{"compound": "Cs2SnCl6", "space_group": "Fm-3m", "method": "PET-MAD-S 1.6 (machine-learned potential)", "volume per atom [Å³/atom]": 32, "observed": "volume = 30.97 Å³/atom (diffraction)"}
{"compound": "MnVO3", "space_group": "R3c", "method": "r2SCAN", "volume per atom [Å³/atom]": 10}
{"compound": "Ga5PAs2Sb2", "space_group": "Imm2", "method": "PBE", "volume per atom [Å³/atom]": 25}
{"compound": "AlGa3Sb4", "space_group": "P-43m", "method": "PBE+D4", "volume per atom [Å³/atom]": 29}
{"compound": "In2Ga2AlAs4P", "space_group": "Cm", "method": "GFN1-xTB (tight binding)", "volume per atom [Å³/atom]": 24}
{"compound": "Li3Sb", "space_group": "Immm", "method": "PBE", "volume per atom [Å³/atom]": 18, "observed": "Li3Sb (Fm-3m): volume = 17.64 Å³/atom (diffraction)"}
{"compound": "LiBiSb7InTe14", "space_group": "Pm", "method": "MACE-MPA-0+D3(BJ) (machine-learned potential)", "volume per atom [Å³/atom]": 31}
{"compound": "Nb", "method": "PBEsol", "volume per atom [Å³/atom]": 17, "observed": "volume = 18.07 Å³/atom (diffraction)"}